First-principles data

crystal	symmetry	case	method	remark	result	lab value
Ti-Cu-Al compound TiCu6Al	Pmm2	-	GGA-PBEsol	-	DOS near EF (about ±0.2 eV) 0.470 states/eV per atom	-
Sr-Zn-Ga-Pb compound Sr2Zn3Ga4Pb	P-4m2	under uniaxial strain of +1.6% in the [110] direction	mBEEF	-	DOS near EF (about ±0.2 eV) 0.327 states/eV per atom	-
Mo-Ir-Co compound MoIr2Co	Ama2	under uniaxial strain of +2% in the [100] direction	r²SCAN	-	longest Mo bond length in the first coordination shell 2.750 Å; average strain perpendicular to the loading direction -0.460 %	-
PtS (platinum sulfide)	P42/m	under biaxial strain of +2% in the (100) plane, other dimensions fixed	GGA-PBEsol	doubtful: two programs disagree under PBEsol	strain-induced change in total energy 14.70 meV per atom	-
Co-Pt-Al compound Co3Pt2Al3	R-3m	-	HSE	-	DOS near EF (about ±0.2 eV) 0.351 states/eV per atom; degree of spin polarisation around EF -27.97 %; maximum atom-resolved spin moment 2.112 μ_B	-
D022 VPd3	I4/mmm	-	mBEEF	-	net magnetic moment μ 0.4 μB per atom	-
Pd-Ag-Sn compound Pd2AgSn	P4/mmm	-	GGA-PBEsol	-	DOS near EF (about ±0.2 eV) 0.608 states/eV per atom; polycrystalline shear modulus in the Voigt-Reuss-Hill approximation 34.17 GPa; VRH Young's modulus 95.09 GPa; stiffness matrix element C11 180.6 GPa; stiffness matrix element C12 146.2 GPa; stiffness matrix element C13 122.6 GPa	-
WMo3Se8 (tungsten molybdenum selenide)	P-6m2	(0001)-plane biaxial strain: -3%	HSE06+D3	-	theoretical VBM–CBM gap 1.4 eV	-
ZnSiO3	Cmcm	-	SevenNet-l3i5 (machine-learned potential)	-	V/N 9 Å³ per atom	ZnSiO3 (C2/c): volume = 11.05 Å³/atom (diffraction)
LiCa2RuO6 (lithium calcium ruthenium oxide)	I4/m	-	r2SCAN+SOC	-	DOS near EF (about ±0.2 eV) 0.313 states/eV per atom; maximum atom-resolved spin moment 0.729 μ_B; largest orbital moment magnitude on any atom 0.082 μ_B	-
Cu4AlGa3Te8 (copper aluminum gallium telluride)	P1	-	GGA-PBEsol	doubtful: the gap is so narrow that the bands may be inverted	electron band mass 0.13 m_e	-
Ca4Ag3Ge (calcium silver germanide)	R-3m	-	SevenNet-l3i5 (machine-learned potential)	-	lowest zone-centre optic mode frequency (negative when imaginary) 51.45 1/cm	-
Ni-Ag-In compound NiAgIn4	P4/mmm	-	SevenNet-l3i5 (machine-learned potential)	-	V/N 23 Å³ per atom	-
SnCdS2	P-3m1	on the lattice of SnHgS2	PET-OMat-S (machine-learned potential)	doubtful: it relaxed to a cell whose proportions differ from the given one's by over 8%	polycrystalline shear modulus in the Voigt-Reuss-Hill approximation 6.81 GPa; VRH Young's modulus 17.32 GPa; stiffness matrix element C11 63.57 GPa; stiffness matrix element C12 19.37 GPa; stiffness matrix element C13 0.99 GPa; stiffness matrix element C33 6.30 GPa	-
Al2Ca3S5Se	R3	-	r2SCANh	-	theoretical smallest direct gap 3.190 eV	-
Ni2AuCuSn4	P312	-	PET-OMat-S (machine-learned potential)	-	compression modulus 94 GPa	-